crystal, symmetry, case, functional, remark, result, experimental value
hexagonal Pd₂Ge, -, -, DFT (r2SCAN), -, formation energy from the elements -0.53 eV atom⁻¹, -
fluorite-type In₂Au, -, -, DFT (r2SCAN), -, wavenumber of the lowest-lying optical phonon at the Brillouin zone centre (negative if imaginary) 114.4 1/cm, -
ZnIrBa₂N, "P4/mmm, No. 123", -2% uniaxial strain along [110], r2SCAN+SOC, -, DOS within ~0.2 eV of EF 0.429 states/eV per atom; E_strained − E_unstrained 1.348 meV atom⁻¹; stress along the uniaxial loading direction (positive for tension) -0.831 GPa, -
BiHgKF₆, "P6̄, No. 174", -, G0W0+BSE, -, lowest direct exciton binding energy 1.792 eV; energy of the first bright exciton 5.453 eV; n at 589 nm including e–h interaction 1.744, -
D022 Al₃Nb, "I4/mmm, No. 139", -, DFT (LDA), -, volume per atom 15.3 Å³/atom, -
Ag₅W, "R32, No. 155", -, DFT (LDA), -, formation energy from the elements 0.55 eV atom⁻¹, -
Ag₃CrTe₄, "P4̄3m, No. 215", -, MS2, -, total magnetic moment per atom 0.16 Bohr magnetons per atom, -
Bi₂CuRuO₆, "R3, No. 146", at 6 GPa, hybrid DFT (HSE06), not the ground state; doubtful, volume per atom 12.3 Å³/atom, -
MgCd7SSe7, P3m1, -, DFT (r2SCAN), -, hole conductivity effective mass (directional harmonic mean) 0.374 m₀, -
Cu₄CdCaO₆, "Pmm2, No. 25", -1.5% biaxial strain in the (100) plane, DFT (r2SCAN), -, volume per atom 11.7 Å³/atom, -
AlAu, "P2₁3, No. 198", -, DFT (r2SCAN), without LO-TO splitting, top zone-centre optical mode 269 1/cm, -
In₃As₂, "P3̄m1, No. 164", -, PBEsol+D3, -, DOS within ~0.2 eV of EF 0.342 states/eV per atom, -
NbO, Pm-3m, "+3% biaxial strain in the (110) plane, other dimensions held", hybrid DFT (HSE06), -, theoretical electronic band gap 0.00 eV, "unstrained NbO (NaCl type, Pm-3m): band gap 0 eV (a metal, no gap)"
Au3Ag2In, P-6m2, -, PET-OMAD-S (machine-learned potential), -, formation energy from the elements 0.02 eV atom⁻¹, -
GaRhTiMg, "F4̄3m, No. 216", -, LDA (VWN), -, conduction-band effective mass 1.56 m₀, -
plattnerite (PbO₂), -, +1.5% uniaxial strain along [100], DFT (LDA), "doubtful: the cells may differ in a second way, such as a distortion that only some of them made, so their differences needn't come from the stated change", volume per atom 14.0 Å³/atom, unstrained PbO2 (P42/mnm): volume 13.87 Å³/atom (diffraction)
Ca₃SSe₂, "P3̄m1, No. 164", -, MACE-MPA-0+D3(BJ) (machine-learned potential), -, Voigt–Reuss–Hill shear modulus 37.21 GPa; aggregate Young's modulus Y (VRH) 91.45 GPa; elastic constant C11 103.8 GPa; elastic constant C12 29.86 GPa; elastic constant C13 36.30 GPa; elastic constant C33 93.40 GPa, -
Rh₂FeTa, "P4/mmm, No. 123", -, PBEsol+SOC, -, DOS within ~0.2 eV of EF 0.853 states/eV per atom; maximum site-projected spin moment 1.816 μ_B; maximum magnitude of the site-projected orbital moment 0.080 μ_B, -
CoGaAl2, Cmcm, -, DFT (r2SCAN), -, formation energy from the elements -0.23 eV atom⁻¹, -
ZnCuTiMg, "F4̄3m, No. 216", -, SevenNet-l3i5 (machine-learned potential), -, longitudinal wave velocity of the polycrystalline aggregate 5.115 km s⁻¹; shear sound speed (polycrystalline) 2.676 km s⁻¹; θD^el 357.3 K, -
wurtzite ZnO, P63mc, "-2.25% biaxial strain in the (10-10) plane, other dimensions held", AM05, -, theoretical minimum direct band gap 0.845 eV, unstrained ZnO (P63mc): band gap 3.37 eV (300 K)
InCd₃, "Pm3̄m, No. 221", -, PET-OMAD-S (machine-learned potential), -, wavenumber of the lowest-lying optical phonon at the Brillouin zone centre (negative if imaginary) 58.98 1/cm, -
V₂CGe, "P6₃/mmc, No. 194", -, rSCAN, -, theoretical electronic band gap 0.00 eV, "band gap 0 eV (MAX phase, a metal, no gap)"
Mo₂WS₅Te, "P3m1, No. 156", +0.5% biaxial strain in the (0001) plane, GFN1-xTB (tight binding), doubtful: it relaxed to a cell whose proportions differ from the given one's by over 8%; without LO-TO splitting, top zone-centre optical mode 442 1/cm, -